1. MoTi (Pm-3m, no. 221): PBEsol volume 15.3 Å³ per atom
2. Cu3Au-type PbPt3: r2SCAN volume 17.2 Å³ per atom [measured: volume 16.71 Å³/atom (diffraction)]
3. Cu3Ga2 (R-3m, no. 166): MACE-MPA-0 (machine-learned potential) volume 13.6 Å³ per atom
4. Al3CoNiPt (P4mm, no. 99): r2SCAN volume 12.5 Å³ per atom
5. Ir2PtRh (P4/mmm, no. 123): r2SCAN volume 14.7 Å³ per atom
6. AlLiTe2 (I-42d, no. 122): PBEsol volume 29.5 Å³ per atom
7. AlPS4 (I-4, no. 82): PET-OMat-S (machine-learned potential) volume 23.7 Å³ per atom [measured: AlPS4 (P222): volume 23.99 Å³/atom (diffraction)]
8. ordered Hf0.5Ti0.5N (P-6m2, no. 187): r2SCAN volume 10.6 Å³ per atom